Computed values

A two-dimensional (2D) nanosheet of monoclinic ZrSnS4 (C2/m, No. 12) (2 layers) was studied in rVV10, where its valence band maximum below the vacuum level equals 6.8 eV.
Ca replacing Lu (Ca(Lu)) in hexagonal LuCuSi (P63/mmc, No. 194) (1 in 8) was studied in DFT-PBEsol, where its substitution energy E_sub equals 0.8 eV.
A neutral Te self-interstitial (Te(i)) in monoclinic Ag3Te (C2/m, No. 12) (32-atom cell) was studied in DFT-r2SCAN, where its density of electronic states g(E) within roughly 0.4 eV on either side of the Fermi level equals 0.249 states/eV per atom.
hexagonal ScAgSn (P63mc, No. 186) was studied in DFT-PBEsol, where its average volume per atom equals 21 Å³ per atom. Measurements on ScAgSn (P-62m) find a volume of 20.94 Å³/atom (293 K, diffraction).
The neutral Mg vacancy (V(Mg)) (next to 10 Mg and 2 Pd) in trigonal Mg5Pd (P31m, No. 157) (72-atom cell, Mg-rich) was studied in DFT-HSE06 (remark: doubtful: it includes the strain energy of another functional's geometry), where its ΔEf equals 0.8 eV.
Within MS-PBEl, cubic Ti8Mo4NiRh3 (Pm-3m, No. 221) (remark: doubtful: it includes the strain energy of another functional's geometry) is found to have a formation enthalpy of -0.5 eV per atom.
Within DFT-HSE06, monoclinic Pb4SnSe4Te (Cm, No. 8) is found to have an average volume per atom of 30 Å³ per atom.
Within rVV10, Se replacing S (Se(S)) in 2H-niobium disulfide (1 in 16) (remark: doubtful: the cells may differ in a second way, such as a distortion that only some of them made, so their differences needn't come from the stated change) is found to have a density of electronic states g(E) within roughly 0.4 eV on either side of the Fermi level of 0.693 states/eV per atom.
Within DFT-r2SCAN, a neutral Hf-on-Au antisite (Hf(Au)) in tetragonal HfPd2Au (P4/mmm, No. 123) (32-atom cell) is found to have a mean outward NN displacement Δr around the defect of 0.011 angstrom and a maximum host-atom displacement of 0.147 angstrom.
orthorhombic AuCu2Zn (F222, No. 22) was studied in DFT-PBEsol, where its calculated bandgap equals 0.0 eV.
Within r2SCAN+D3(BJ), a neutral O self-interstitial (O(i)) in tetragonal BaBi4O6Br2 (I4/mmm, No. 139) (26-atom cell) is found to have a maximum host-atom displacement of 2.193 angstrom.
Within DFT-r2SCAN, the neutral F vacancy (V(F)) in trigonal RbNaPtF6 (P312, No. 149) (27-atom cell) is found to have a maximum host-atom displacement of 0.494 angstrom.
Within DFT-r2SCAN, In replacing Sn (In(Sn)) in tetragonal Sn2Si5Ge7 (I-4m2, No. 119) (1 in 4) is found to have a unit cell dimension a of 3.997 angstrom, a c of 40.70 angstrom, a mean distance between the dopant and its 4 nearest neighbours of 2.611 angstrom and a relative variation of the volume per atom of -0.087 %.
Within MS0, a sheet of TaMoS3Se (Pmc21) (2 layers) (remark: doubtful) is found to have a work function of 6.1 eV.
Within DFT (LDA), trigonal Si6Ge5C (P31m, No. 157) is found to have a formation enthalpy of 0.1 eV per atom.
tetragonal NaAg2Cl3(100) (I4/mmm, No. 139) (9.7 Å film) was studied in MS1, where its valence band maximum below the vacuum level equals 5.4 eV.
Within rVV10, a two-dimensional (2D) nanosheet of tetragonal ThNAt (P4/nmm, No. 129) (3 layers) is found to have a cleavage energy of 0.4 J m⁻².
Within DFT-PBEsol, the (11-20) surface of Sr2AuN (R-3m) (3.8 Å film) is found to have an electron affinity χ of 2.0 eV.
cubic copper germanide(311) (Pm-3m, No. 221) (11.0 Å film) was studied in DFT (LDA) (remark: doubtful: it includes the strain energy of another functional's geometry), where its E_surf equals 1.7 J m⁻².
The (010) surface of Sr2CeIrO6 (P21/c) (11.7 Å film) was studied in DFT-HSE06 (remark: doubtful), where its electron affinity χ equals 3.8 eV.
Ta substituting for Ti in Ti2Ni2Ag (P4/mbm) (1 in 12) was studied in DFT-r2SCAN, where its unit cell dimension a equals 6.929 angstrom, its c equals 2.951 angstrom, its mean distance between the dopant and its 6 nearest neighbours equals 2.536 angstrom and its relative variation of the volume per atom equals 0.423 %.
The (101) surface of RhCu (I41/amd) (9.9 Å film) was studied in DFT-PBEsol, where its E_surf equals 2.2 J m⁻².
Within vdW-DF-C09, hexagonal ScIrGa(10-10) (P-62m, No. 189) (6.1 Å film) is found to have a work function of 3.3 eV.
orthorhombic Ti5Nb4 (Fmmm, No. 69) was studied in DFT-r2SCAN, where its density ρ equals 6.458 g/cm3, its average nearest-neighbour interatomic distance equals 2.775 angstrom, its unit cell dimension a equals 4.555 angstrom, its unit-cell parameter b equals 9.882 angstrom, its c equals 13.96 angstrom and its average distance d_avg from Ti to the 8 nearest atoms equals 2.843 angstrom.